First-principles data

formula	symmetry	case	theory	remark	result	observed
MoCrN	P4/nmm	-	HSE12s	-	calculated band gap 0.00 eV	-
Na2NbO3F	I4mm	-	DFT (PBEsol)	doubtful	mean electron effective mass 0.42 m_e	-
Zr6CdGa	Pm-3	-	SevenNet-l3i5 (machine-learned potential)	-	bulk modulus 87 GPa	-
Al3GaInN5	Imm2	-	DFT (PBEsol)	doubtful	hole mass (harmonic mean over directions) 0.661 m_e	-
Ti3Ru4Cu	R-3m	-	DFT (r2SCAN)	-	density 9.114 g/cm³; mean distance to the nearest neighbour 2.576 Å; lattice constant a 4.297 Å; lattice constant c 20.90 Å; mean distance from the Cu site to its 8 nearest neighbours 2.645 Å	-
w-aluminum nitride	-	under biaxial strain of -1.5% in the (11-20) plane	DFT (r2SCAN)	without LO-TO splitting	highest zone-center phonon frequency 758 cm-1	AlN (F-43m): highest zone-centre phonon = 646 cm⁻¹ (film, infrared spectroscopic ellipsometry)
Tl2SnCd2Te4	C2/m	-	DFT (PBEsol)	-	bulk modulus 26 GPa	-
Al2Ga2SnAs2Se	C2	-	DFT (PBEsol)	-	shear modulus (Hill average) 31.22 GPa; Young's modulus (Hill average) 79.39 GPa; highest zone-centre vibration of the computed cell 343.7 cm⁻¹; energy of mixing from Ga4SnAs2Se and Al4SnAs2Se in the I-42m structure -0.174 meV/atom; Poisson's ratio (Hill average) 0.272; longitudinal speed of sound in a polycrystal 4.677 km/s	-
RbCu4P3	R-3m	-	hybrid DFT (HSE06)	-	volume 18.2 Å³/atom	-
Ag3PO4 (silver phosphate)	P-3m1	uniaxial [11-20] strain of +0.5%	PET-OMAD-S (machine-learned potential)	without LO-TO splitting	highest zone-center phonon frequency 967 cm-1	-
HgV2O6 (mercury(II) metavanadate)	Amm2	-	DFT (PBEsol)	-	lowest optical phonon at the zone centre (negative if imaginary) 20.42 cm⁻¹	-
Ag2HgO4	I41/a	-	DFT (PBEsol)	-	shear modulus (Hill average) 32.16 GPa; Young's modulus (Hill average) 87.83 GPa; elastic constant C11 156.7 GPa; elastic constant C12 92.26 GPa; elastic constant C13 82.56 GPa	-